ordered Ga0.5Al0.5As0.5Sb0.5 in Pmc21, orthorhombic; PBEsol; E_f: -0.21 eV/atom
Hg4Zn3Se2Te5 in R3m; Stillinger-Weber (force field); average volume per atom: 29.6 Å³ per atom
ordered In0.5Ga0.5P0.5Sb0.5 in P3m1, trigonal; PET-OMat-S (machine-learned potential); average volume per atom: 28.4 Å³ per atom
Ba2NbO4 in I4/mmm, tetragonal; r2SCAN; lowest ω_opt(Γ) (< 0 if imaginary): 91.74 1/cm
NaFeSe2 in I-4m2; PBEsol (remark: not the ground state); E_f: -0.41 eV/atom
ordered SnS0.4Te0.6 in Cm, monoclinic, (001) in-plane biaxial strain of +1%; PBEsol; average volume per atom: 28.1 Å³ per atom
ordered Sc0.2Al0.4Ga0.4N in R3m, rhombohedral; r2SCAN; lowest ω_opt(Γ) (< 0 if imaginary): 78.77 1/cm
RbTcF6 in Fm-3m, cubic, (110) in-plane biaxial strain of +3%; r2SCAN; density: 2.350 g/cm^3; mean nearest-neighbour (NN) spacing: 1.991 Å; lattice strain Δd/d_0 of the (110) planes: -3.210 %
Cu2CaGeTe4 in I-42m, tetragonal, (100) in-plane biaxial strain of -2.4%; r²SCAN+D3(BJ)-ATM+SOC; average volume per atom: 29.4 Å³ per atom
CrNi2PtN in P4/mmm, tetragonal; PET-OMat-S (machine-learned potential); average volume per atom: 11.3 Å³ per atom
NaAsS2 in Cc, monoclinic; TASK; directionally averaged hole effective mass (harmonic mean): 1.153 m_e
CeAg2Ga in Fm-3m; PBEsol+SOC; density of states within about 0.2 eV of the Fermi energy: 1.746 states/eV per atom; maximum local spin moment: 0.458 Bohr magnetons; maximum absolute site-resolved orbital moment m_orb: 0.430 Bohr magnetons
Mg3ZnSe3Te in Pm; PBEsol; effective mass of electrons: 0.16 m_e
CaMnAs in P4/nmm, tetragonal; rVV10 (remark: without LO-TO splitting); maximum zone-center phonon frequency (no LO-TO splitting): 252 1/cm
YCs2BiSeS3 in Pm; r2SCAN; computed minimum vertical band gap: 2.547 eV
Ta2O5 in C2/m, monoclinic, at 3 GPa; LDA; computed minimum vertical band gap: 2.008 eV [expt.: Ta2O5 (Amm2) at ambient pressure: band gap = 4.0 eV (powder, diffuse reflectance)]
Ba2TlIO6 in R-3; r2SCAN; density: 6.798 g/cm^3; mean nearest-neighbour (NN) spacing: 2.131 Å; unit-cell parameter a: 6.377 Å; c: 14.61 Å; average distance from the Ba site to its 6 nearest neighbors: 2.810 Å
C54 TiGe2, +2% biaxial strain in (100), no Poisson relaxation; PBEsol; computed band gap E_g: 0.00 eV [expt.: unstrained TiGe2 (Fddd): band gap = 0 eV (metallic, no gap)]
Ag2Ga2SeSTe2 in P1; MS-PBEl; computed band gap E_g: 0.56 eV
BeZn4Se5 in I-4, tetragonal; PBEsol+D3(BJ); effective mass of electrons: 0.12 m_e
AgAlSnS4 in I-4, tetragonal; PBEsol; E_f: -0.59 eV/atom
YHfPt4Ga2 in P-6m2, hexagonal; LDA; E_f: -1.04 eV/atom
GdScO3 in Pnma, -1% uniaxial strain along [001]; MACE-MPA-0 (machine-learned potential); lowest ω_opt(Γ) (< 0 if imaginary): 78.67 1/cm
LiCaP in P-6m2; PET-OMat-S (machine-learned potential); elastic stiffness constant C44: 17.77 GPa; polycrystalline Poisson's ratio ν (Hill average): 0.240; aggregate compressional wave velocity V_P: 6.277 km s⁻¹; transverse wave speed c_T in a polycrystalline solid: 3.671 km s⁻¹; Debye temperature from elastic constants: 446.7 K